First-principles data

trigonal Pb₃SiC₂ (space group P3m1) by rev-vdW-DF2 -> V/N 20.7 Å³/atom
Ge3N4 (space group I-43d) by DFT-PBE -> V/N 11.6 Å³/atom
monoclinic ordered MgSe₀.₇₅Te₀.₂₅ (space group Cm) by PET-OMat-S+D3(BJ) (machine-learned potential) -> V/N 27.5 Å³/atom
orthorhombic CdMnTe₂ (space group Pmn2₁) by DFT-PBE (remark: not the ground state) -> V/N 33.8 Å³/atom
orthorhombic Si₅GeC₂Sn₂ (space group Imm2) by DFT-PBEsol -> V/N 18.2 Å³/atom
monoclinic Pb₄S₂SeTe (space group C2/m) by DFT-PBEsol -> V/N 28.2 Å³/atom
orthorhombic SnSiGeC (space group Imm2) by DFT-PBE -> V/N 18.4 Å³/atom
rhombohedral Sb₂STe₂ (space group R3m) by PET-OMAD-S+D3(BJ) (machine-learned potential) -> V/N 27.0 Å³/atom
rhombohedral MnBiSbTe₄ (space group R3m) by DFT (LDA) -> V/N 29.5 Å³/atom
rock-salt YbS (space group Fm-3m) by PET-OMat-S (machine-learned potential) -> V/N 19.7 Å³/atom [measured: volume = 22.87 Å³/atom (diffraction)]
rhombohedral BiSbSeTe₂ (space group R3m) by PBE+D3(BJ) -> V/N 30.7 Å³/atom
tetragonal NiFe (space group P4/nmm) by DFT-PBE -> V/N 11.3 Å³/atom [measured: NiFe (P4/mmm): volume = 11.49 Å³/atom (diffraction)]
rhombohedral YAlO₃ (yttrium orthoaluminate) (space group R32) by DFT-PBEsol -> V/N 11.3 Å³/atom [measured: YAlO3 (P63/mmc): volume = 12.34 Å³/atom (diffraction)]
monoclinic TiSiO₄ (titanium orthosilicate) (space group C2) by rigid-ion Morse (force field) -> V/N 18.2 Å³/atom
orthorhombic BaSrTiNbO₆ (space group Pmmm) by DFT-PBEsol -> V/N 12.7 Å³/atom
MgZnO2 (space group P4/mmm) by SevenNet-l3i5 (machine-learned potential) -> V/N 9.9 Å³/atom
IrCoGeSi (space group P21) by PET-OMat-S (machine-learned potential) -> V/N 13.3 Å³/atom
ScGaN2 (space group Fd-3m) by DFT-PBEsol -> V/N 10.3 Å³/atom
trigonal Ti₃SnSe₈ (space group P3̄m1) by PBE+D3(BJ) -> V/N 22.1 Å³/atom
monoclinic Pb₃Sn₂Se₄S (space group Cm) by DFT (LDA) -> V/N 26.0 Å³/atom
tetragonal zinc fluoride by DFT-PBE -> V/N 12.2 Å³/atom [measured: volume = 11.56 Å³/atom (293 K, diffraction)]
Sn4In3SbSe10 (space group Pm) by DFT-PBEsol -> V/N 26.4 Å³/atom
orthorhombic Ti₉Se₂ (space group Pbam) by SevenNet-0 (machine-learned potential) -> V/N 16.7 Å³/atom
monoclinic PdNiSi₂ (space group P2₁/m) by DFT-PBE -> V/N 13.7 Å³/atom